DFT results

Compound  Symmetry  Case  measured  Method  Remark  Result
GeSnS<sub>2</sub>Se<sub>2</sub>  -  sheet, isotropic in-plane strain of -2.4%  -  PBE+D3(BJ)  -  ionization potential 5.5 eV
rhombohedral barium manganese osmium oxide Ba<sub>4</sub>MnOs<sub>2</sub>O<sub>12</sub>  R3m  -  -  PBE+U  -  net magnetic moment 0.2 μB per atom
monoclinic hafnium titanium molybdenum nitride Hf<sub>2</sub>Ti<sub>3</sub>Mo<sub>3</sub>N<sub>8</sub>  Pm  under an applied pressure of 5 GPa  -  PBEsol  -  density of states within about 0.4 eV of the Fermi level 0.367 states/eV per atom
γ-Ge3N4  Fd-3m  -  -  MS2  -  volume 10 Å³ per atom
tetragonal zinc magnesium oxide ZnMgO<sub>2</sub>  P4/nmm  -  -  PBE  doubtful  volume 15 Å³ per atom
monoclinic Ge<sub>3</sub>SiO<sub>8</sub>  P2  biaxially strained by -2.25% in the (100) plane  -  HSE06@PBE  -  calculated smallest direct gap 4.961 eV
tetragonal silicon  I4/mmm  -  Si (Fd-3m): volume 20.02 Å³/atom (298 K, diffraction)  rSCAN  -  volume 14 Å³ per atom
rhombohedral hafnium zirconium titanium nitride Hf<sub>2</sub>Zr<sub>2</sub>TiN<sub>5</sub>  R-3m  -  -  PET-OMat-S (machine-learned potential)  -  elastic constant C44 168.0 GPa; Poisson's ratio (Hill average) 0.254; longitudinal speed of sound in a polycrystal 6.744 km/s; transverse speed of sound in a polycrystal 3.871 km/s; elastic Debye temperature 567.4 K
monoclinic hafnium niobium carbide HfNb<sub>2</sub>C<sub>3</sub>  C2/m  -  -  LDA (VWN)  doubtful: it includes the strain energy of another functional's geometry  energy relative to the C2/m order with 44% unlike pairs 1.583 meV/atom
trigonal copper indium oxide  P3m1  under an applied pressure of 4 GPa  -  PBE  -  lattice constant a 3.452 Å; lattice constant c 5.351 Å; density 6.326 g/cm³; mean distance to the nearest neighbour 2.070 Å
titanium trifluoride  -  sheet, isotropic in-plane strain of -2%  -  HSEsol  -  largest spin moment on one atom 0.928 μB
InTaS2Se2  Pm  -  -  r²SCAN+D3(BJ)  -  hole mass (harmonic mean over directions) 0.413 m_e
hafnium niobium sulfide HfNbS<sub>4</sub>  -  sheet, isotropic in-plane strain of +2%  -  PBEsol  -  work function 5.5 eV
trigonal calcium digermanide  P-3m1  -  -  PBE+D3(BJ)  -  calculated band gap 0.0 eV
ZrTi3Si4  Pm  -  -  rSCAN  -  density of states within about 0.2 eV of the Fermi level 0.285 states/eV per atom
monoclinic Mo<sub>4</sub>SSe<sub>3</sub>Te<sub>4</sub>  Pm  uniaxially strained by -1.6% along [010]  -  r²SCAN+rVV10  -  lattice constant a 5.923 Å; lattice constant b 3.353 Å; lattice constant c 13.66 Å; density 7.121 g/cm³; mean distance to the nearest neighbour 2.564 Å; shortest distance from Se to its first shell of neighbours 2.535 Å
rock-salt barium selenide  Fm-3m  -  smallest direct gap 3.66 eV (NaCl type, single crystal, 2 K, direct gap at X point)  PBE0@PBE  -  calculated smallest direct gap 3.672 eV
LiNbO3-type lithium tantalate  -  uniaxially strained by +1% along [11-20]  -  CHGNet 0.3.0 (machine-learned potential)  -  energy relative to the unstrained cell 0.504 meV/atom; uniaxial stress, positive in tension 1.459 GPa
WC-type niobium nitride  -  uniaxially strained by +3% along [1-100]  -  PBEsol  -  mean transverse strain -0.631 %
CaCd2As2  P-3m1  -0.5% biaxial strain in the (0001) plane  unstrained CaCd2As2 (CaAl2Si2 type, P-3m1): density 5.74 g/cm³ (X-ray density, X-ray diffraction); unstrained CaCd2As2 (P-3m1): a = 4.391, c = 7.184 Å  PBE  -  lattice constant a 4.429 Å; lattice constant c 7.253 Å; density 5.589 g/cm³; mean distance to the nearest neighbour 2.798 Å; shortest distance from As to its first shell of neighbours 2.730 Å; longest distance from As to its first shell of neighbours 3.073 Å
tetragonal strontium tin titanium oxide Sr<sub>2</sub>SnTiO<sub>6</sub>  P4/mmm  -  -  PBE  -  volume 13 Å³ per atom
tin nickel bromide SnNiBr<sub>4</sub>  -  sheet  -  r2SCAN  -  electron affinity 5.0 eV
orthorhombic Sn<sub>3</sub>GeO<sub>8</sub>  Immm  sheared by +1.5% between the [010] and [100] axes  -  HSE06@PBE  -  calculated band gap 2.4 eV
orthorhombic FePtPdNi intermetallic  Pmmm  -  -  EAM (force field)  -  shear modulus (Hill average) 52.18 GPa; Young's modulus (Hill average) 143.7 GPa